First-principles data

Sr2MgMoO6 (I4/m), neutral Sr-on-Mg antisite, 40-atom cell by HSE06@PBE → calculated width of the largest electronic gap close to EF 3.964 eV, calculated gap between the highest occupied and lowest unoccupied levels 3.964 eV; vs lab value: undoped Sr2MgMoO6 (I4/m): band gap = 2.7 eV (powder, diffuse reflectance)